First-principles data

Q: What does DFT-r2SCAN give for Ir2 Ni1 (P-3m1)?
A: The density of electronic states g(E) within roughly 0.2 eV on either side of the Fermi level is 1.182 states/eV per atom, the Fermi-surface average of vF is 4.267 10⁵ m/s, the Voigt–Reuss–Hill shear modulus is 177.9 GPa, the polycrystalline Young's modulus (Hill) is 451.3 GPa, the C11 is 608.1 GPa and the C12 is 214.1 GPa.

Task: estimate the DFT-PBEsol result for Bi1 Sb1 Sc2 (P6_3/mmc) ((0001) biaxial strain, ε = +1%).
Answer: density of electronic states g(E) within roughly 0.2 eV on either side of the Fermi level 0.236 states/eV per atom, energy relative to the unstrained structure 1.604 meV/atom and average of the two in-plane principal stresses (tension taken as positive) 0.955 GPa

Task: estimate the DFT-HSE06 result for Sc1 Zn1 Zr2 (I-4m2).
Answer: density of electronic states g(E) within roughly 0.2 eV on either side of the Fermi level 0.976 states/eV per atom and Fermi-surface average of vF 2.977 10⁵ m/s

Q: What does r2SCAN+rVV10 give for Cu1 Ir2 W1 (I4/mmm)?
A: The density of electronic states g(E) within roughly 0.2 eV on either side of the Fermi level is 0.398 states/eV per atom and the Fermi-surface average of vF is 6.338 10⁵ m/s.

Task: estimate the HISS result for ordered ZrS1.5Te0.5 (P3m1) ((0001) biaxial strain, ε = -0.5%).
Answer: density of electronic states g(E) within roughly 0.2 eV on either side of the Fermi level 0.112 states/eV per atom

Task: estimate the DFT-r2SCAN result for L12 Fe3Ge ((001) biaxial strain, ε = +0.8%).
Answer: density of electronic states g(E) within roughly 0.2 eV on either side of the Fermi level 0.390 states/eV per atom, Fermi-surface average of vF 5.328 10⁵ m/s, spin polarisation in the vicinity of the Fermi level 7.45 %, maximum local spin moment 2.759 μB, energy relative to the unstrained structure 0.823 meV/atom and average of the two in-plane principal stresses (tension taken as positive) 1.371 GPa
In experiments on unstrained Fe3Ge (Pm-3m), the ordered moment is 2.2 μB (for Fe, by magnetisation measurements).

Q: What does vdW-DF3-opt1 give for ZrNiCuAl (P63mc)?
A: The density of electronic states g(E) within roughly 0.2 eV on either side of the Fermi level is 0.604 states/eV per atom.

Q: What does DFT-PBEsol give for Hf1 Ir1 Mg1 Zn1 (F-43m) (cell parameters taken from MgTiIrZn)?
A: The density of electronic states g(E) within roughly 0.2 eV on either side of the Fermi level is 0.528 states/eV per atom, the Fermi-surface average of vF is 4.888 10⁵ m/s, the direction-averaged Drude plasma frequency is 4.863 eV and the ⟨ρλ⟩ (orientational average) is 10.66 10⁻¹⁶ Ω m².

Q: What does r2SCAN-L give for C4 Si4 Sn1 Ta1 (P3m1)?
A: The density of electronic states g(E) within roughly 0.2 eV on either side of the Fermi level is 0.382 states/eV per atom.

Q: What does DFT (LDA) give for ordered Si0.625Ge0.375 (P1)?
A: The density of electronic states g(E) within roughly 0.2 eV on either side of the Fermi level is 0.172 states/eV per atom.

Q: What does BLYP give for Mo4 Ni3 (P6/mmm)?
A: The density of electronic states g(E) within roughly 0.2 eV on either side of the Fermi level is 1.139 states/eV per atom.

Q: What does DFT-r2SCAN give for Cu3Pt (R-3m) (on the lattice of Cu3Ni)?
A: The density of electronic states g(E) within roughly 0.2 eV on either side of the Fermi level is 0.349 states/eV per atom and the Fermi-surface average of vF is 8.042 10⁵ m/s.